| compound | symmetry | system | method | remark | result | expt. |
|---|---|---|---|---|---|---|
| Mo$_4$S$_5$Te$_3$ | Pm, #6 | - | PBE+D3(BJ) | - | E$_f$ -0.7 eV atom⁻¹ | - |
| VSi$_3$C$_4$ | P3m1, #156 | nitrogen on the carbon site (site 4 of 4), sublattice concentration 1/16 | DFT-HSE06 | - | total magnetic moment per cell 0.967 μB; maximum atom-resolved spin moment 0.229 μB | - |
| WNb$_2$CN$_2$ | P3m1, #156 | neutral niobium vacancy (next to 3 C and 3 N), simulation box of 24 atoms | r2SCAN+D3(BJ) | - | DOS within ~0.4 eV of E$_F$ 0.193 states/eV per atom | - |
| Zn$_6$P$_3$I$_2$Cl | - | two-dimensional crystal | DFT-PBEsol | - | E$_f$ -0.4 eV atom⁻¹ | - |
| Bi$_2$Al$_2$Te$_3$ | R$\bar{3}$m, #166 | - | DFT-PBEsol | - | a-axis lattice constant 4.081 angstrom; lattice constant c 41.50 angstrom | - |
| AlScY$_2$N$_4$ (11$\bar{2}$0) surface | R3m, #160 | 8.2 Å thick film | DFT-HSE06 | - | theoretical band gap 1.6 eV | - |
| GaInSe$_2$ | R3m, #160 | two-dimensional crystal, 3 layers thick | HSE06@PBE | - | theoretical minimum direct energy gap 1.400 eV | - |
| TiPBr | P3m1 | sheet, 5 layers | rVV10 | - | cleaving energy 0.5 J/m² | - |
| GaInO$_3$ | R3c, #161 | - | MACE-MPA-0+D3(BJ) (machine-learned potential) | - | mean atomic volume 11 Å3/atom | GaInO3 (P63/mmc): volume 11.42 Å³/atom (diffraction) |
| TaCo2Al | P4/mmm | (110) surface, 5.9 Å film | DFT-r2SCAN | - | DOS within ~0.2 eV of E$_F$ 0.747 states/eV per atom | - |
| AgW$_4$ (110) surface | I4/mmm, #139 | 4.6 Å thick film | DFT (LDA) | - | theoretical band gap 0.0 eV | - |
| La3Y | - | (0001) film, about 9 Å thick | DFT-PBE | - | E$_{vac}$ − E$_F$ 3.2 eV | - |
| Bi$_2$MnSe$_2$Te$_2$ | R3m, #160 | two-dimensional crystal, 1L | PBE+D3(BJ) | doubtful | IP 5.2 eV | - |
| AlGaO$_3$ (11$\bar{2}$0) surface | R3c, #161 | 9.8 Å thick film | DFT-PBEsol | - | avg. NN distance r$_{NN}$ 1.857 angstrom; z$_{max}$ − z$_{min}$ of the slab's atomic positions 9.333 angstrom; shortest interatomic contact 1.759 angstrom | - |
| Sn2GeSeTe2 | P3m1 | - | DFT-PBEsol | without LO-TO splitting | highest optical phonon frequency at Γ 158 cm-1 | - |
| 2H graphite (carbon) | - | neutral carbon vacancy (site 1 of 2), simulation box of 36 atoms | rev-vdW-DF2 | - | mean outward NN displacement Δr around the defect 0.039 angstrom; largest host-atom relaxation distance 0.039 angstrom | - |
| Na$_6$O$_2$BrCl | Fm$\bar{3}$m, #225 | iodine on the bromine site, sublattice concentration 1/4 | WC | doubtful: it includes the strain energy of another functional's geometry | energy of substitution 0.6 eV | - |
| BAlAsSb (11$\bar{2}$0) surface | R3m, #160 | 3.8 Å thick film | HSEsol | - | electron affinity χ 3.8 eV | - |
| ZrRbKF$_6$ | P$\bar{3}$m1, #164 | - | PET-MAD-S 1.6 (machine-learned potential) | - | isotropic shear modulus μ (Hill approximation) 16.18 GPa; Hill Young's modulus E$_H$ 41.06 GPa; stiffness matrix element C11 56.92 GPa; stiffness matrix element C12 21.07 GPa; stiffness matrix element C13 18.11 GPa; stiffness matrix element C33 41.44 GPa | - |
| RbCsI$_2$ | R$\bar{3}$m, #166 | - | MACE-MPA-0 (machine-learned potential) | without LO-TO splitting | highest optical phonon frequency at Γ 71 cm-1 | - |
| VZrS$_2$Se$_2$ | Pm, #6 | two-dimensional crystal, 2 layers thick | PBE+D3(BJ) | - | net spin moment 0.2 μB per atom | - |
| Sn$_2$GeSiO$_8$ | C2, #5 | - | mBJ | - | theoretical largest E$_g$ near the Fermi energy 4.881 eV; theoretical energy gap between occupied and unoccupied states 4.881 eV | - |
| wurtzite aluminum nitride (10$\bar{1}$0) surface | - | 13.5 Å thick film | PBE0@PBE | - | IP 7.0 eV | AlN (P63mc): ionisation energy 9.5 eV (air-exposed epitaxial film, unchanged after sputter and anneal, synchrotron ARUPS) |
| chalcopyrite lithium indium diselenide | - | - | DFT-PBEsol | - | mean atomic volume 26 Å3/atom | - |
| NbTaN$_2$ | P$\bar{6}$m2, #187 | - | PET-MAD-S 1.6 (machine-learned potential) | - | E$_f$ -1.3 eV atom⁻¹ | - |
| NbSeTe | P$\bar{3}$m1, #164 | two-dimensional crystal, 3 layers thick | PBE+D3(BJ) | - | cleaving energy 0.6 J/m² | - |
| GaNaSe$_2$ (101) surface | I4/mcm, #140 | 7.4 Å thick film | DFT-PBE | - | IP 5.4 eV | - |
| Sb2SSeTe | R3m | atomically thin sheet, number of layers: 2 | DFT-HSE06 | doubtful | IP 6.1 eV | - |
| ZnMg$_5$O$_6$ | C2/m, #12 | neutral magnesium vacancy (site 2 of 3), simulation box of 36 atoms | DFT-PBE | - | total magnetic moment per cell 2 μB; maximum atom-resolved spin moment 0.247 μB | - |
| pilsenite (Bi4Te3) | R-3m | (11-20) surface, 6.7 Å film | PBE+D3 | doubtful: it includes the strain energy of another functional's geometry | specific surface energy 0.6 J/m² | - |
| Pt$_3$IrGeSi$_3$ | Pm, #6 | - | LAK | - | DOS within ~0.4 eV of E$_F$ 0.231 states/eV per atom | - |
| ZnMgSr$_4$N$_4$ | Cmmm, #65 | - | DFT-r2SCAN | - | density 4.200 g/cc; avg. NN distance r$_{NN}$ 2.168 angstrom; a-axis lattice constant 5.443 angstrom; unit-cell edge length b 13.25 angstrom; lattice constant c 5.439 angstrom; average nearest-neighbor distance around Zn (CN = 2) 1.841 angstrom | - |